Calculated properties

YSc₂In₂N₅ (space group Immm, orthorhombic), +2% biaxial strain in the (100) plane, other dimensions held by DFT-PBEsol → computed energy band gap 1.1 eV
MoReSe₄ (space group Cm, monoclinic), on the lattice of MoReS4 by optB88-vdW → computed energy band gap 0.0 eV
CdMnSeTe (space group Cm, monoclinic), -1% biaxial strain in the (001) plane by DFT-PBEsol → computed energy band gap 0.2 eV
ordered Ge₀.₅Si₀.₅O₂ (space group Cmmm, orthorhombic), +3.38% shear strain between [001] and [100] by GW (G0W0 from PBE) → computed energy band gap 5.6 eV
ordered Hf₀.₅Zr₀.₅N (space group P4/mmm, tetragonal), +1% uniaxial strain along [100] by PBEsol+SOC → computed energy band gap 0.0 eV
NaSrP (space group P6̄2m, hexagonal), +1% biaxial strain in the (0001) plane, other dimensions held by HSE06@PBE → computed energy band gap 1.9 eV
TaP (space group Fm3̄m, cubic) by HSE03 → computed energy band gap 0.0 eV; vs experimental value: TaP (I41md): band gap = 0 eV (metallic, no gap)
Hf₂Mo₂C₃ (space group R3m, rhombohedral), +3% biaxial strain in the (11-20) plane by DFT-PBE → computed energy band gap 0.0 eV
alpha-PbO2-type TiO₂, +1% uniaxial strain along [010] by vdW-DF-cx → computed energy band gap 2.6 eV; vs experimental value: TiO2 (Pbcn): band gap = 3.18 eV (powder, nanostructure, valence-loss EELS and UV-VIS diffuse reflectance)
CeTi₂Ga₂Sb (space group P4mm, tetragonal), at 1 GPa by DFT-PBE → computed energy band gap 0.0 eV
Mg₆ZnO₇ (space group R3̄m, rhombohedral), +1.6% uniaxial strain along [0001], other dimensions held by PBE+D3(BJ) → computed energy band gap 3.1 eV
TaVO5 (space group Pm), at 6 GPa by DFT-PBE → computed energy band gap 0.9 eV
ordered Mg₀.₁₂₅Zn₀.₈₇₅S₀.₇₅Se₀.₂₅ (space group P3m1, trigonal), -1.5% biaxial strain in the (0001) plane by DFT-HSE06 → computed energy band gap 2.7 eV
KF (space group Fm-3m) by DFT-PBEsol → computed energy band gap 6.1 eV; vs experimental value: band gap = 10.8 eV
InScO₃ (space group C2/m, monoclinic) by DFT-PBEsol → computed energy band gap 2.7 eV
ordered Zn₀.₅Cd₀.₅Te (space group R3m, rhombohedral), +2.25% biaxial strain in the (0001) plane by DFT-HSE06 (remark: doubtful: the step to a band edge, which was taken from another method's bands, may not hold here) → computed energy band gap 1.4 eV
Se₂S (space group C2, monoclinic), -2% biaxial strain in the (001) plane by PBE+D3(BJ) → computed energy band gap 0.8 eV
Ge₃C (space group P3m1, trigonal), -2.4% uniaxial strain along [11-20] by DFT-PBEsol → computed energy band gap 0.0 eV
beta-Si3N4 (space group P63/m), started as P63 by PBE0@PBE → computed energy band gap 6.5 eV; vs experimental value: Si3N4 (amorphous): band gap = 5.0 eV (298 K)
InGa₂N₃ (space group Cm, monoclinic) by DFT (LDA) → computed energy band gap 0.6 eV
NaH2OCl (space group Cmcm) by DFT (LDA) → computed energy band gap 4.8 eV
ZrSi₂O₆ (space group C222, orthorhombic) by HSE06@PBE → computed energy band gap 6.8 eV
Be₄TeO₇ (space group F4̄3m, cubic) by PBE+D3(BJ) → computed energy band gap 1.5 eV
NbWO₄ (space group P6̄m2, hexagonal), +1.5% biaxial strain in the (0001) plane by PBE+rVV10L → computed energy band gap 0.0 eV